Calculations on orthorhombic Br$_2$Cl$_2$Ta in Immm, orthorhombic with DFT-HSE06 yield a theoretical minimum vertical gap between the valence and conduction bands of 2.15 eV, a theoretical energy gap including spin-orbit interaction of 2.10 eV and a theoretical minimum vertical band gap in the presence of SOC of 2.12 eV.
Calculations on orthorhombic AlKNa$_2$O$_3$ in Pnma, orthorhombic with DFT-HSE06 yield a theoretical minimum vertical gap between the valence and conduction bands of 4.87 eV and a theoretical energy gap including spin-orbit interaction of 4.83 eV.
Calculations on C12H15NO5S in P21 with DFT-HSE06 yield a theoretical minimum vertical gap between the valence and conduction bands of 5.44 eV and a theoretical energy gap including spin-orbit interaction of 5.44 eV.
Experimentally, Ba2In2O5 (Ima2) has an optical gap of 2.94 eV (at an unstated temperature, by diffuse reflectance spectroscopy, on a polycrystal). With GW (G0W0 from r²SCAN), we obtain for monoclinic Ba$_2$In$_2$O$_5$ in C2/c, monoclinic a theoretical minimum vertical gap between the valence and conduction bands of 2.42 eV, a renormalisation factor Z at the valence-band maximum of 0.76, a quasiparticle residue at the bottom of the conduction band of 0.82, a theoretical energy gap including spin-orbit interaction of 2.42 eV and a theoretical minimum vertical band gap in the presence of SOC of 2.42 eV.
With DFT-HSE06, we obtain for cubic HoPtSb in F-43m, cubic (remark: 4f levels left out) a theoretical minimum vertical gap between the valence and conduction bands of 0.73 eV.
With DFT-HSE06, we obtain for trigonal PbInNpBr$_{6}$ in No. 163 a theoretical minimum vertical gap between the valence and conduction bands of 3.47 eV.
With DFT-HSE06, we obtain for SeI2 in Fd-3m a theoretical minimum vertical gap between the valence and conduction bands of 1.68 eV, a theoretical energy gap including spin-orbit interaction of 0.51 eV and a theoretical minimum vertical band gap in the presence of SOC of 1.61 eV.
Calculations on orthorhombic AsMgSbSr$_2$ in Cmc2$_1$, orthorhombic with DFT-HSE06 yield a theoretical minimum vertical gap between the valence and conduction bands of 1.51 eV, a theoretical energy gap including spin-orbit interaction of 1.35 eV and a theoretical minimum vertical band gap in the presence of SOC of 1.41 eV.
Experiment gives AlHSiSr (P3m1) an optical gap of 0.63 eV (at an unstated temperature, by optical absorption). Calculations on trigonal AlHSiSr in P3m1, trigonal with DFT-HSE06 yield a theoretical minimum vertical gap between the valence and conduction bands of 1.73 eV and a theoretical energy gap including spin-orbit interaction of 1.13 eV.
With DFT-HSE06, we obtain for monoclinic KLiO$_6$P$_2$ in C2/c, monoclinic a theoretical minimum vertical gap between the valence and conduction bands of 7.31 eV and a theoretical energy gap including spin-orbit interaction of 7.31 eV.
With DFT-HSE06, we obtain for monoclinic Cs$_3$In$_3$O$_{16}$P$_4$ in C2/c, monoclinic a theoretical minimum vertical gap between the valence and conduction bands of 5.21 eV and a theoretical energy gap including spin-orbit interaction of 5.19 eV.
Calculations on tetragonal Ca$_4$SrTe$_5$ in I4/mmm, tetragonal with GW (G0W0 from r²SCAN) yield a theoretical minimum vertical gap between the valence and conduction bands of 3.21 eV, a renormalisation factor Z at the valence-band maximum of 0.79, a quasiparticle residue at the bottom of the conduction band of 0.80, a theoretical energy gap including spin-orbit interaction of 2.89 eV and a theoretical minimum vertical band gap in the presence of SOC of 2.93 eV.
Calculations on monoclinic BrI$_2$OTa in C2/m, monoclinic with DFT-HSE06 yield a theoretical minimum vertical gap between the valence and conduction bands of 1.97 eV, a theoretical energy gap including spin-orbit interaction of 1.87 eV and a theoretical minimum vertical band gap in the presence of SOC of 1.87 eV.
With r²SCAN+rVV10, we obtain for monoclinic As$_4$BaSr$_5$ in C2/m, monoclinic a theoretical minimum vertical gap between the valence and conduction bands of 0.40 eV.
With DFT-HSE06, we obtain for triclinic CrSe$_6$V$_3$ in P-1, triclinic a theoretical minimum vertical gap between the valence and conduction bands of 0.33 eV.
Calculations on monoclinic C$_6$H$_4$Br$_2$O in P2$_1$/c, monoclinic with DFT-HSE06 yield a theoretical minimum vertical gap between the valence and conduction bands of 4.76 eV and a theoretical energy gap including spin-orbit interaction of 4.62 eV.